First-principles data

TiSHCl in R3m was studied in optB86b-vdW, where its calculated smallest valence-to-conduction band gap at the same k-point equals 1.396 eV.
V5W2 in R-3m was studied in DFT-r2SCAN, where its N(E) within ~0.2 eV of EF equals 1.177 states/eV per atom, its Voigt–Reuss–Hill shear modulus equals 54.04 GPa, its VRH-averaged elastic modulus E equals 150.1 GPa, its single-crystal elastic constant C11 equals 301.4 GPa, its single-crystal elastic constant C12 equals 179.6 GPa and its single-crystal elastic constant C13 equals 190.0 GPa.
Within DFT-r2SCAN, Fe5Pt6Co in Cmmm is found to have a total magnetic moment per atom of 1.71 μB per atom.
Ag2CdSiS3Te in Pm was studied in PET-OMat-S (machine-learned potential), where its bulk modulus B equals 45 GPa.
Li5HCl4 in I4/mmm (-1% uniaxial strain along [110]) was studied in DFT-PBEsol, where its calculated band gap equals 4.52 eV.
Within HSE06+D3(BJ), C16H8Se3 in P2_12_12_1 (remark: doubtful: it includes the strain energy of another functional's geometry) is found to have an enthalpy of formation of 0.14 eV atom⁻¹.
Within DFT-r2SCAN, Mn2Ni4PtPd in Pmmm (+2.25% biaxial strain in the (001) plane, other dimensions held) is found to have a N(E) within ~0.2 eV of EF of 0.568 states/eV per atom, a spin polarization P close to the Fermi level of -38.58 %, a highest spin magnetic moment among all atomic sites of 3.932 μB, an energy difference ΔE with respect to the unstrained lattice of 14.98 meV atom⁻¹ and an avg. in-plane stress (+ = tension) of 7.932 GPa.
KMgAsO4 in I-4 was studied in DFT-PBEsol, where its low-frequency dielectric constant equals 5.4.
Within r2SCAN+D3(BJ), C14H10N4S4 in C2/m (-1.2% uniaxial strain along [001]) is found to have a N(E) within ~0.4 eV of EF of 0.169 states/eV per atom, an energy difference ΔE with respect to the unstrained lattice of 0.219 meV atom⁻¹ and a uniaxial stress (+ tensile, − compressive) of -0.627 GPa.
Within DFT-HSE06, Mn3FeCo2Ni6 in Pmm2 (+2% biaxial strain in the (001) plane, other dimensions held) is found to have a N(E) within ~0.4 eV of EF of 0.378 states/eV per atom, a spin polarization P close to the Fermi level of -51.08 % and a highest spin magnetic moment among all atomic sites of 3.798 μB.
α-NaFeO2 was studied in DFT-PBEsol (remark: not the ground state; doubtful: the run may have ended in a false, metastable or unconverged electronic or spin state), where its N(E) within ~0.2 eV of EF equals 0.690 states/eV per atom, its average Fermi velocity equals 1.314 10⁵ m/s, its spin polarization P close to the Fermi level equals 1.50 % and its highest spin magnetic moment among all atomic sites equals 3.867 μB. In the lab, NaFeO2 (β, Pna21) shows an ordered moment of 4.2 μB (for Fe, 290 K).
Tl2TeCl4Br2 in I4/mmm was studied in DFT-PBEsol, where its frequency of the lowest Γ-point optical mode (negative values denote imaginary frequencies) equals -51.78 1/cm, its average electronic part of the relative permittivity equals 4.973 and its long-wavelength index of refraction (isotropic average) equals 2.230.
Ta5WMo6 in Immm was studied in BLYP (remark: doubtful: it includes the strain energy of another functional's geometry), where its enthalpy of formation equals -0.14 eV atom⁻¹.
Within PBEsol+DMFT, Ag2CuAlSe4 in I-4 is found to have a largest lasting magnetic moment of any d shell in the paramagnetic regime of 0.024 μB, a max. instantaneous d moment of 0.401 μB and a mass enhancement factor of 1.004.
BaAl4Se7 in C2/c was studied in DFT-PBEsol (remark: doubtful), where its directionally averaged hole effective mass (harmonic mean) equals 0.844 m0.
Within PBEsol+D3, HgCd3S3Te in R3m is found to have a cell volume per atom of 26.4 Å³/atom.
VNiSi in Pnma was studied in SevenNet-l3i5 (machine-learned potential), where its cell volume per atom equals 12.2 Å³/atom.
bcc Nb (+1.6% biaxial strain in the (110) plane) was studied in rev-vdW-DF2, where its cell volume per atom equals 18.1 Å³/atom. Experiment gives unstrained Nb (Im-3m) a volume of 18.07 Å³/atom (diffraction).
K2MnSe2 in Ibam was studied in DFT-HSE06 (remark: not the ground state), where its calculated band gap equals 2.53 eV.
Within PET-OMat-S (machine-learned potential), TaV3Ge8 in Immm is found to have a frequency of the lowest Γ-point optical mode (negative values denote imaginary frequencies) of 105.6 1/cm.
In5AlP5Sb in P3m1 (+2% uniaxial strain along [1-100]) was studied in DFT-PBEsol, where its energy difference ΔE with respect to the unstrained lattice equals 2.283 meV atom⁻¹ and its uniaxial stress (+ tensile, − compressive) equals 1.550 GPa.
Sc3SiS2 in Immm (+0.5% biaxial strain in the (001) plane) was studied in DFT-PBEsol, where its cell volume per atom equals 18.1 Å³/atom.
TiCr2Ag9 in P4/mmm was studied in DFT (LDA) (remark: doubtful: it includes the strain energy of another functional's geometry), where its enthalpy of formation equals 0.35 eV atom⁻¹.
Within r2SCAN+rVV10, Li2GeCl4 in I4/mmm is found to have a directionally averaged hole effective mass (harmonic mean) of 0.178 m0.